First-principles data

| Crystal | Space group | Case | Method | Remark | Result | expt. |
|---|---|---|---|---|---|---|
| CoBPO₆H₂ | P3₁21 | - | r2SCAN+U and HSE06 | - | electronic permittivity 2.71; ionic permittivity 3.63; refractive index 1.65; birefringence 0.035; reflectance below the gap 0.059; electronic polarisability 8.85 Å³ per formula unit | - |
| SiS | Cmc2₁ | - | r2SCAN + spin-orbit coupling | The undoped crystal's own electrons and holes change the coefficient by 10 μV/K or more up to 10¹⁹ per cm³ at 600 K and up to 10¹⁹ at 900 K, and the second set's often at heavier doping and lower temperature too. Those values, of which some even have their sign reversed, hang on the gap, and on giving electrons and holes the same relaxation time. r2SCAN usually makes a gap too narrow. HSE06 gives these bands a gap of 0.83 eV | undoped Seebeck coefficient (c, 300 K) -103 μV/K; undoped Seebeck coefficient (c, 600 K) -81 μV/K; undoped Seebeck coefficient (c, 900 K) -76 μV/K | - |
| ThB2C | R-3m | - | r²SCAN | - | volume 12.4 Å³/atom | - |
| RuPrBa₂O₆ | C2/m | - | r²SCAN | without LO-TO splitting | highest zone-center phonon frequency 752 cm-1 | - |
| Ag(AsF6)2 | P-1 | - | r2SCAN+rVV10 and HSE06 | - | strongest infrared line 328 cm-1; strongest infrared line's intensity 585 km/mol; total infrared intensity 3495 km/mol; highest polar longitudinal frequency 786 cm-1 | - |
| Cd₂BaGe₂ | I4/mmm | - | r²SCAN | - | mean phonon frequency (Ba) 79 cm-1; mean phonon frequency (Cd) 88 cm-1; mean phonon frequency (Ge) 133 cm-1 | - |
| Cu2SiS3 | Cmc21 | - | HSE06 | - | electronic permittivity 6.65; refractive index 2.58; birefringence 0.096; reflectance below the gap 0.195; electronic polarisability 16.3 Å³ per formula unit | - |
| MnP-type PtGe | - | - | r²SCAN | - | rms displacement along one axis at 298 K (Pt) 0.079 Å; rms displacement along one axis at 298 K (Ge) 0.076 Å | - |
| CuMg2InS4 | I-42m | - | r²SCAN | without LO-TO splitting | highest zone-center phonon frequency 355 cm-1 | - |
| ordered Sr₀.₅Ca₀.₅Te₂ | P4/nbm | at 300 K | r2SCAN+rVV10 | - | lattice thermal conductivity (a) 1.9 W/(m K); lattice thermal conductivity (b) 1.9 W/(m K); lattice thermal conductivity (c) 1.5 W/(m K) | - |
| KSrBiCl6 | P-31c | - | r2SCAN+rVV10 | - | mean on site force constant (K) 31 N/m; mean on site force constant (Sr) 89 N/m; mean on site force constant (Bi) 145 N/m; mean on site force constant (Cl) 50 N/m | - |
| Ba2AlSbO6 | Fm-3m | at 600 K | r²SCAN | - | lattice thermal conductivity 4.6 W/(m K); isotopically pure lattice thermal conductivity 4.6 W/(m K); lattice thermal conductivity in 100 nm grains 3.4 W/(m K); lattice thermal diffusivity 1.5 mm²/s; isochoric heat capacity 3.07 MJ/(m³ K); heat capacity weighted anharmonic linewidth percent of frequency 4.7 | - |
| NiWP | P6̄2m | - | r²SCAN | - | electron phonon coupling lambda 0.92; three lowest branches share of lambda 25 %; superconducting temperature 11 K; superconducting temperature anisotropic 12 K; superconducting temperature by McMillan's formula 11 K; superconducting temperature by Allen and Dynes formula 12 K | - |
| PtS | P4₂/m | - | r²SCAN | - | Frohlich mass (hole) 0.96 m_e; Frohlich mass (electron) 0.72 m_e | - |
| Mo₃Fe₂O₈ | Cmc2₁ | - | r2SCAN+U | - | volume 11.3 Å³/atom | Mo3Fe2O8 (P63mc): volume 11.16 Å³/atom (diffraction) |
| TaBa₂O₄ | I4/mmm | - | PBEsol + spin-orbit coupling | - | phonon-limited resistivity at 300 K 36.0 μΩ cm | - |
| AlMg₁₄CuO₁₆ | Pmmm | - | r²SCAN | - | vibrational free energy (50 K) 73 meV/atom; vibrational free energy (100 K) 72 meV/atom; vibrational free energy (200 K) 67 meV/atom; vibrational free energy (298 K) 55 meV/atom; vibrational free energy (600 K) -15 meV/atom; vibrational free energy (1000 K) -164 meV/atom | - |
| KAgSe | P4/nmm | electrons | r2SCAN + spin-orbit coupling | The undoped crystal's own electrons and holes change the coefficient by 10 μV/K or more up to 10¹⁸ per cm³ at 900 K, and the second set's often at heavier doping and lower temperature too. Those values hang on the gap, and on giving electrons and holes the same relaxation time. r2SCAN usually makes a gap too narrow. HSE06 gives these bands a gap of 1.34 eV | Seebeck coefficient at 600 K (doping 1e+18 per cm³) -377 μV/K; Seebeck coefficient at 600 K (doping 1e+19 per cm³) -191 μV/K; Seebeck coefficient at 600 K (doping 1e+20 per cm³) -64 μV/K | - |
| ZrBiO₄ | P1̄ | - | r²SCAN | - | electron Frohlich coupling 2.24; electron polaron binding 147 meV; electron polaron mass 1.7 m_e; hole Frohlich coupling 3.29; hole polaron binding 220 meV; hole polaron mass 5.0 m_e | - |
| BPS₄ | I222 | at 300 K | r2SCAN+rVV10 | - | lattice thermal conductivity 12 W/(m K); isotopically pure lattice thermal conductivity 12 W/(m K); lattice thermal conductivity in 100 nm grains 8.2 W/(m K); lattice thermal diffusivity 8.0 mm²/s; isochoric heat capacity 1.47 MJ/(m³ K); heat capacity weighted anharmonic linewidth percent of frequency 1.7 | - |
| CoV3O8 | P1 | at 300 K | r2SCAN+U | - | lattice thermal conductivity 3.9 W/(m K); isotopically pure lattice thermal conductivity 3.9 W/(m K); lattice thermal conductivity in 100 nm grains 2.9 W/(m K); lattice thermal diffusivity 1.5 mm²/s; isochoric heat capacity 2.65 MJ/(m³ K); heat capacity weighted anharmonic linewidth percent of frequency 3.9 | - |
| C₃H₃KO₃ | P2₁/c | positive charge carriers (holes) | HSE06 + spin-orbit coupling | The holes are so heavy that they may hop rather than move in bands, which the calculation assumes | Seebeck coefficient at 300 K (doping 1e+18 per cm³) 767 μV/K; Seebeck coefficient at 300 K (doping 1e+19 per cm³) 568 μV/K; Seebeck coefficient at 300 K (doping 1e+20 per cm³) 370 μV/K; Seebeck coefficient at 300 K (doping 1e+21 per cm³) 170 μV/K | - |
| CaGaAlSe4 | P4/nbm | electrons | r2SCAN + spin-orbit coupling | - | Seebeck coefficient at 300 K (doping 1e+18 per cm³) -386 μV/K; Seebeck coefficient at 300 K (doping 1e+19 per cm³) -206 μV/K; Seebeck coefficient at 300 K (doping 1e+20 per cm³) -106 μV/K; Seebeck coefficient at 300 K (doping 1e+21 per cm³) -50 μV/K | - |
| MgBa₂C₆O₆N₆ | R3̄ | - | r²SCAN | - | rms displacement along one axis at 298 K (Ba) 0.093 Å; rms displacement along one axis at 298 K (Mg) 0.088 Å; rms displacement along one axis at 298 K (C) 0.084 Å; rms displacement along one axis at 298 K (O) 0.097 Å; rms displacement along one axis at 298 K (N) 0.096 Å | - |